Computed values

ordered CdTe0.5Se0.5 (#115); GGA-PBE; G_VRH 13.81 GPa; polycrystalline Young's modulus (Hill) 37.13 GPa; ΔE_mix vs. F-43m CdTe and F-43m CdSe 13.38 meV atom⁻¹; Poisson's ratio from the Hill-averaged bulk and shear moduli 0.344; longitudinal sound speed in the polycrystalline material 3.271 km s⁻¹; transverse acoustic velocity v_T in polycrystalline form 1.594 km s⁻¹
CoPt2NiSi2 (R3m); GGA-PBE; density of states N(E) averaged over approximately E_F ± 0.2 eV 0.350 states/eV per atom
InAl2P3 (010) (#44), 5.9 Å thick; HSE; VBM depth below vacuum 6.00 eV
2H-WS2 (P63/mmc), sheet, 1 layer; HSE06@PBE; VBM depth below vacuum 5.89 eV; vs lab value: WS2 (R3m): ionisation energy = 5.74 eV (film, 1 layer)
CaMnAsBi (I-4m2), Fe substituting for Mn, under +3% of biaxial strain in the (001) plane (on the ordered crystal's own axes), 1 in 10; r²SCAN+rVV10; energy of substitution 1.28 eV
face-centered cubic Co (110), 6.2 Å thick; r²SCAN (remark: doubtful: it includes the strain energy of another functional's geometry); specific surface energy 2.74 J/m^2; vs lab value: Co (Fm-3m): mean surface energy = 1.95 J/m² (solid at melting point)
InGa5Al2N8 (#119), neutral antisite Al on the Ga sublattice (site 1 of 2), 32-atom supercell, elemental reference states; SevenNet-l3i5+D3(BJ) (machine-learned potential); formation energy E_f -1.82 eV
La2MnGa6, (111) slab, ~10 Å thick, indexed on the ordered crystal's axes, outermost Ga replaced by Al; GGA-PBEsol; magnetic moment per atom 0.22 μ_B/atom
Al3V3N8 (#146), C incorporated on the N sublattice (next to 3 Al), 12.5% C-doped; GGA-PBEsol; a 9.915 Å; lattice parameter c 5.763 Å; mean dopant-site bond length (CN = 3) 1.907 Å; change in cell volume per atom 2.426 %
MnCoP (#62); GGA-PBEsol; magnetic moment per atom 0.96 μ_B/atom; vs lab value: saturation moment per atom = 1.01 μB (powder, magnetization)
costibite CoSbS (100), 5.4 Å thick; GGA-PBEsol; magnetic moment per atom 0.12 μ_B/atom
CaMgC4 (Cm); LAK; m_e* 0.52 mₑ